How well do first-principles methods describe Ni(UO2)2(PO4)2·12H2O (P-1)?

Volume. Calculations give 9.68 Å³/atom with r2SCAN+rVV10 and 9.7 Å³/atom with r2SCAN+U+rVV10. Experiment gives 10.12 Å³/atom (diffraction).